Computed values

According to LDA+SOC, InGaNAs (P3m1) has a density of states within about 0.2 eV of the Fermi level of 0.102 states/eV per atom. According to DFT (LDA), TiRuPb (P-62m) (at 2 GPa) has a density of states within about 0.2 eV of the Fermi level of 0.657 states/eV per atom. At the AM05 level, monoclinic ordered Ta0.25Nb0.75P (Pm) (+1% strain along [001], no Poisson relaxation) shows a density of states within about 0.2 eV of the Fermi level of 0.717 states/eV per atom. At the DFT-PBEsol level, tetragonal CdCu3Mg2Sb4 (P-42m) (pressure: 8 GPa) shows a density of states within about 0.2 eV of the Fermi level of 0.332 states/eV per atom. At the SCAN level, WAl4 (I4/m) (+2.4% biaxial strain in the (100) plane) (remark: doubtful: the cells may differ in a second way, such as a distortion that only some of them made, so their differences needn't come from the stated change) shows a density of states within about 0.2 eV of the Fermi level of 0.346 states/eV per atom. At the DFT (LDA) level, hexagonal CoNbSe4 (P-6m2) shows a density of states within about 0.2 eV of the Fermi level of 0.760 states/eV per atom. According to DFT-PBE, CuAl (Pm-3m) has a density of states within about 0.2 eV of the Fermi level of 0.324 states/eV per atom and a mean Fermi velocity of 8.886 10⁵ m/s. According to DFT-PBEsol, InGa3N2As2 (Pm) (+0.5% uniaxial strain along [010]) has a density of states within about 0.2 eV of the Fermi level of 0.127 states/eV per atom. At the DFT-PBEsol level, orthorhombic ordered TiW0.5Mo0.5Si2 (Pmm2) shows a density of states within about 0.2 eV of the Fermi level of 0.424 states/eV per atom. At the DFT-PBE level, C40 niobium disilicide (P6222) shows a density of states within about 0.2 eV of the Fermi level of 0.391 states/eV per atom, a shear modulus (Hill average) of 141.3 GPa, a Young's modulus (Hill average) of 334.1 GPa, an elastic constant C11 of 348.0 GPa, an elastic constant C12 of 69.39 GPa and an elastic constant C13 of 77.91 GPa. Experimentally, NbSi2 (P6222) has a shear modulus of 153.2 GPa (single crystal, resonant ultrasound spectroscopy), a Young's modulus of 362 GPa, a C11 of 380.2 GPa (single crystal, resonant ultrasound spectroscopy), a C12 of 75.9 GPa (single crystal, resonant ultrasound spectroscopy) and a C13 of 88.3 GPa (single crystal, resonant ultrasound spectroscopy). At the r2SCAN+rVV10 level, Ti4Co5Pt (P4/mmm) (+3% biaxial strain in the (001) plane) shows a density of states within about 0.2 eV of the Fermi level of 1.019 states/eV per atom. According to WC, cubic Laves phase Ni2Sc has a density of states within about 0.2 eV of the Fermi level of 0.715 states/eV per atom. At the DFT-PBEsol level, tetragonal CrHfN3Ti (I4mm) (sheared by +2.25% between the [110] and [001] axes) shows a density of states within about 0.2 eV of the Fermi level of 0.361 states/eV per atom, a spin polarisation near the Fermi level of -7.17 %, a largest spin moment on one atom of 2.151 μB, an energy relative to the unstrained cell of 1.842 meV/atom and a shear stress of 2.618 GPa. According to DFT-r2SCAN, LiYCu4 (F-43m) (-0.75% uniaxial strain along [110]) has a density of states within about 0.2 eV of the Fermi level of 0.589 states/eV per atom. According to SCAN, IrNiGeSi (Pm) (-2.25% biaxial strain in the (001) plane, other dimensions held) has a density of states within about 0.2 eV of the Fermi level of 0.320 states/eV per atom. At the DFT (LDA) level, hexagonal MoN2V (P63/mmc) shows a density of states within about 0.2 eV of the Fermi level of 0.427 states/eV per atom. At the r2SCAN+rVV10 level, hexagonal HfN2Ta (P-6m2) (with the lattice vectors of HfMoN2) shows a density of states within about 0.2 eV of the Fermi level of 0.432 states/eV per atom and a mean Fermi velocity of 3.791 10⁵ m/s. According to rev-vdW-DF2, orthorhombic CMoN2Ta2 (Amm2) has a density of states within about 0.2 eV of the Fermi level of 0.179 states/eV per atom. According to vdW-DF-C09, tetragonal BiCa2NbO6 (P4/mmm) has a density of states within about 0.2 eV of the Fermi level of 0.140 states/eV per atom. At the DFT-PBEsol level, cubic Mo3Ti (Pm-3n) (remark: doubtful) shows a density of states within about 0.2 eV of the Fermi level of 1.030 states/eV per atom. At the DFT-PBE level, hexagonal AsFeMn (P-62m) (biaxial ε∥ = -1.5%, (10-10) plane) (remark: doubtful) shows a density of states within about 0.2 eV of the Fermi level of 0.415 states/eV per atom and a spin polarisation near the Fermi level of -32.50 %. At the DFT-PBE level, cubic Laves phase Co2Hf (ferromagnetic (001) planes stacked antiferromagnetically) (remark: doubtful) shows a density of states within about 0.2 eV of the Fermi level of 1.421 states/eV per atom. According to DFT (LDA), orthorhombic MoW2 (Cmme) (biaxial ε∥ = +1.2%, (001) plane) has a density of states within about 0.2 eV of the Fermi level of 0.518 states/eV per atom, an energy relative to the unstrained cell of 6.748 meV/atom and a mean in-plane stress, positive in tension of 6.166 GPa. According to optB88-vdW, cubic O6SnSr2Ta (Fm-3m) has a density of states within about 0.2 eV of the Fermi level of 0.201 states/eV per atom. At the DFT (LDA) level, hexagonal CInV2 (P63/mmc) shows a density of states within about 0.2 eV of the Fermi level of 0.646 states/eV per atom. According to DFT-PBEsol, tetragonal AgGa2 (I4/mmm) has a density of states within about 0.2 eV of the Fermi level of 0.398 states/eV per atom and a mean Fermi velocity of 10.92 10⁵ m/s. At the DFT-PBEsol level, rock-salt cadmium(II) telluride (Fm-3m) (-4.5% biaxial (001) strain at constant perpendicular cell length) shows a density of states within about 0.2 eV of the Fermi level of 0.374 states/eV per atom, a mean Fermi velocity of 6.727 10⁵ m/s, an energy relative to the unstrained cell of 56.91 meV/atom and a mean in-plane stress, positive in tension of -8.524 GPa. According to DFT-r2SCAN, orthorhombic Ag2AlCu (Pmm2) (with the lattice vectors of Ag2CuSn) has a density of states within about 0.2 eV of the Fermi level of 0.322 states/eV per atom. According to DFT-r2SCAN, FePtPd2 (Fm-3m) (at 4 GPa) has a density of states within about 0.2 eV of the Fermi level of 0.675 states/eV per atom, a mean Fermi velocity of 3.391 10⁵ m/s, a spin polarisation near the Fermi level of -35.17 % and a largest spin moment on one atom of 3.479 μB. At the DFT-r2SCAN level, rhombohedral LaO6Sn2Sr (R32) shows a density of states within about 0.2 eV of the Fermi level of 0.106 states/eV per atom. At the DFT-PBEsol level, hexagonal I2P2SbTa (P-6m2) (pressure: 2 GPa) shows a density of states within about 0.2 eV of the Fermi level of 0.406 states/eV per atom. According to DFT-PBE, hexagonal As3CuZn4 (P-6m2) has a density of states within about 0.2 eV of the Fermi level of 0.277 states/eV per atom.